With DFT (PBE), we obtain for CaRu2TiO6 in R32 a volume of 11.1 Å³/atom.

With revPBE, we obtain for body-centered cubic Ta a volume of 18.6 Å³/atom. As measured, Ta (Im-3m) has a volume of 18.01 Å³/atom (diffraction).

Calculations on CoMoSi4 in Cmmm, No. 65 with r2SCAN meta-GGA (remark: doubtful) yield a volume of 12.8 Å³/atom.

Calculations on ScCu2InO4 in P-3m1 (+1% biaxial strain in the (0001) plane) with DFT (PBE) yield a volume of 14.0 Å³/atom.

With DFT (PBEsol), we obtain for CdZn3S2Se2 in R3m (-1.2% biaxial strain in the (11-20) plane) a volume of 21.8 Å³/atom.

With EAM (force field), we obtain for TaCoAl in Cmmm, No. 65 (at a pressure of 4.5 GPa) (remark: doubtful: it relaxed to a cell whose proportions differ from the given one's by over 8%) a volume of 14.4 Å³/atom.

With PET-OMat-S (machine-learned potential), we obtain for MnFe3Co2Ni2 in Fmmm a volume of 11.6 Å³/atom.

Calculations on ScCdInO4 in R3m, No. 160 with DFT (PBEsol) yield a volume of 13.7 Å³/atom.

Calculations on W3Mo2 in I4/mmm, No. 139 with PET-OMAD-S (machine-learned potential) yield a volume of 15.6 Å³/atom.

With MACE-MPA-0+D3(BJ) (machine-learned potential), we obtain for CuAsBr4 in C2/m, No. 12 a volume of 26.5 Å³/atom.

Calculations on BaNiO3-type BaTiS3 (uniaxial strain ε = +1% along [1-100]) with SevenNet-0+D3(BJ) (machine-learned potential) yield a volume of 22.4 Å³/atom. In experiments on unstrained BaTiS3 (P63/mmc), the volume is 22.92 Å³/atom (diffraction).

Calculations on NiTi2 in Fm-3m, No. 225 with revPBE yield a volume of 16.9 Å³/atom. When NiTi2 (Fd-3m) is measured, the volume is 14.94 Å³/atom (diffraction).